DFT results

[RPBE] B2NP (P-4m2): ΔH_f = -0.3 eV per atom
[DFT (PBE)] HfTiMo2C4 (C2/m): electronic density of states near the Fermi level (within about 0.2 eV) = 0.338 states/eV per atom
[DFT (PBE)] hexagonal ferrous telluride: volume = 19 A^3/atom; vs observed: volume 17.67 Å³/atom (diffraction)
[DFT (PBEsol)] MgCuZn4O6 (P3m1), on the lattice of MgCdZn4O6: largest atomic spin magnetic moment = 0.074 μ_B
[SevenNet-l3i5 (machine-learned potential)] rhombohedral La₃ScO₆ (R3, no. 146): compression modulus = 110 GPa
[DFT (r2SCAN)] GaAlBSb3 (C2221) (remark: doubtful: it includes the strain energy of another functional's geometry): ΔH_f = 0.0 eV per atom
[DFT (PBEsol)] orthorhombic WCo₃Si₈ (Cmmm, no. 65) (remark: doubtful: it includes the strain energy of another functional's geometry): ΔH_f = -0.3 eV per atom
[LAK] hexagonal Ta₄WN₅ (P6̄m2, no. 187), +1% uniaxial strain parallel to [0001]: electronic density of states near the Fermi level (within about 0.2 eV) = 0.231 states/eV per atom
[DFT-LDA] cubic Ba₂SbTaO₆ (Fm3̄m, no. 225): calculated density = 7.534 g/cm3, avg. NN distance r_NN = 2.196 Å, unit-cell parameter a = 8.404 Å, average distance from the Sb site to its 6 nearest neighbors = 2.234 Å
[DFT (r2SCAN)] CuAu-ordered copper indium selenide, biaxial ε_∥ = -1%, (001) plane: strain energy = 1.018 meV atom⁻¹, average in-plane stress (tensile positive) = -0.646 GPa
[DFT (PBE)] orthorhombic RuCS (Pmn2₁, no. 31), biaxial ε_∥ = -1.2%, (100) plane: unit-cell parameter a = 2.877 Å, cell length b = 5.375 Å, c-axis length = 4.537 Å, calculated density = 6.871 g/cm3, avg. NN distance r_NN = 1.851 Å, minimum first-shell coordination distance d_min of S = 1.756 Å
[DFT (r2SCAN)] monoclinic CoCuAl₅ (Cm, no. 8): average distance from the Co site to its 11 nearest neighbors = 2.548 Å
[DFT (r2SCAN)] zircon-type lutetium vanadate (I4₁/amd, no. 141), +4.5% uniaxial strain parallel to [001]: calculated E_g (direct) = 3.208 eV; vs observed: unstrained LuVO4 (I41/amd): band gap 3.76 eV (optical absorption)
[CHGNet 0.3.0 (machine-learned potential)] cubic gold (Fm3̄m, no. 225): longitudinal wave speed c_L in a polycrystal = 2.555 km s⁻¹, transverse elastic wave velocity in the polycrystal = 0.655 km s⁻¹, θ_D from elastic constants = 84.66 K; vs observed: longitudinal speed of sound 3.2 km/s, transverse speed of sound 1200 m/s (293 K, hard drawn), Debye temperature 165 K (fcc, 0 K, calorimetric)
[PBE0@PBE] calcite-type zinc(II) carbonate, biaxial ε_∥ = +0.8%, (0001) plane: calculated band gap = 6.7 eV
[DFT (PBEsol)] rhombohedral ordered Ga₀.₅Al₀.₅N (R3̄m, no. 166), under 6 GPa pressure: lowest zone-centre optic mode frequency (negative when imaginary) = 208.1 cm^-1, mean clamped-ion dielectric constant = 6.176, n_∞ (orientational average) = 2.485, signed birefringence (n_ε − n_ω) = 0.012; vs observed: Ga0.5Al0.5N (alloy, P63mc): electronic permittivity 4.4 (film, in the basal plane, infrared ellipsometry)
[AM05] FeB-type titanium monosilicide, -1.5% uniaxial strain parallel to [001]: volume = 14 A^3/atom
[PET-MAD-S 1.6 (machine-learned potential)] monoclinic In₃AuSn (Cm, no. 8), biaxial ε_∥ = -2.4%, (001) plane: strain energy = 6.697 meV atom⁻¹, average in-plane stress (tensile positive) = -1.636 GPa
[DFT (PBE)] Ru4GeSi3 (R3), -1.2% uniaxial strain along [0001]: calculated E_g (direct) = 0.299 eV
[DFT (PBE)] monoclinic ZrSi₃O₈ (P2/m, no. 10): calculated band gap = 1.3 eV
[DFT (PBE)] monoclinic CoNiAl₂ (P2/m, no. 10): electronic density of states near the Fermi level (within about 0.4 eV) = 0.553 states/eV per atom, spin polarization P close to the Fermi level = 1.96 %, largest atomic spin magnetic moment = 0.231 μ_B
[CHGNet 0.3.0 (machine-learned potential)] tetragonal Ga₂MoO₆ (P4₂/mnm, no. 136): G_VRH = 64.34 GPa, VRH-averaged elastic modulus E = 168.3 GPa, second-order elastic constant C11 = 184.2 GPa, second-order elastic constant C12 = 118.6 GPa, second-order elastic constant C13 = 105.2 GPa, second-order elastic constant C33 = 315.5 GPa
[DFT-LDA] hexagonal HfVN₂ (P6̄m2, no. 187) (remark: doubtful: it includes the strain energy of another functional's geometry): ΔH_f = -1.5 eV per atom
[PET-MAD-S 1.6 (machine-learned potential)] orthorhombic Zr₄TaNbMo₂N₈ (Fmm2, no. 42): volume = 11 A^3/atom